Calculated properties

crystal	space group	method	remark	volume [Å³/atom]	experimental value
tetragonal Pd12PtCuV2	I4/mmm, no. 139	PET-OMAD-S (machine-learned potential)	-	14.1	-
1T-PdSe2	-	r²SCAN	-	20.5	PdSe2 (Pbca): volume = 21.20 Å³/atom (diffraction)
PtSbSe	Pmn21	GGA-PBEsol	-	22.1	-
trigonal In2AlB3P3Sb3	P31m, no. 157	PBEsol+D3	-	20.7	-
monoclinic CdAs4	P21/c, no. 14	GGA-PBEsol	-	23.9	-
rhombohedral SnGe4S2Te3	R3m, no. 160	GGA-PBEsol	-	24.3	-
cubic MnRbCsI6	F-43m, no. 216	r2SCAN+rVV10	-	39.4	-
monoclinic ZnMgSr4SbAs3	Cm, no. 8	HSE	-	29.4	-
tetragonal PdRhLa4	P4/mcc, no. 124	SevenNet-l3i5 (machine-learned potential)	-	28.7	-
tetragonal HgCd2SnS4	I-4, no. 82	HSE	-	27.6	-
monoclinic AlKSe2	C2/c, no. 15	r²SCAN	-	30.1	-
monoclinic Mg4Te3S	Cm, no. 8	HSE	-	30.5	-
tetragonal Bi2Li3La3Sb2	I-4, no. 82	MACE-MPA-0 (machine-learned potential)	-	26.4	-
MgSc2Pd3	P-3m1	GGA-PBEsol	-	16.8	-
Cd3SSeTe	Imm2	r²SCAN	-	29.7	-
tetragonal Hg4KAs3	P4/mmm, no. 123	WC	-	24.9	-
tetragonal SnHgTl2Te4	I-42m, no. 121	r2SCAN0	-	33.4	volume = 31.54 Å³/atom (175 K, diffraction)
rhombohedral Bi2Te3	R3m, no. 160	rVV10	-	36.6	Bi2Te3 (R-3m): volume = 33.95 Å³/atom (diffraction)
Nb6TeS	Pm-3	GGA-PBEsol	-	16.7	-
HfZr3Fe4Cu2	P1	PET-OMat-S (machine-learned potential)	-	15.6	-
hexagonal Fe6ScGe6	P6/mmm, no. 191	r²SCAN	not the ground state	13.9	volume = 13.66 Å³/atom (diffraction)
monoclinic Bi5As3Te6	Pm, no. 6	PET-OMat-S+D3(BJ) (machine-learned potential)	-	30.5	-
orthorhombic Ag2SiSeTe2	Cmc21, no. 36	r²SCAN	-	28.4	-
Pt2GeSi	Pmc21	r2SCAN+SOC	-	15.7	-